DFT results

According to PW91, rhombohedral barium metatitanate (ε_biax = -3% in the (0001) plane) has a computed min. direct gap of 2.588 eV. When unstrained BaTiO3 (tetragonal, P4mm) is measured, the smallest direct gap is 3.13 eV (single crystal, 298 K, from k^2 extrapolation, optical absorption edge).
At the GW (G₀W₀@PBE) level, hexagonal gallium monosulfide (ε_biax = -1.5% in the (0001) plane) shows a computed bandgap energy of 2.5 eV. When unstrained GaS (P63/mmc) is measured, the band gap is 2.5 eV.
At the RPBE level, FeB4 (Pnnm) shows a V/N of 7 Å³/atom. As measured, it has a volume of 7.28 Å³/atom (diffraction).
According to PET-OMat-S (machine-learned potential), MnS (P63/mmc) (at 10 GPa) has a V/N of 12 Å³/atom. In the lab, MnS (F-43m) at ambient pressure shows a volume of 21.95 Å³/atom (diffraction).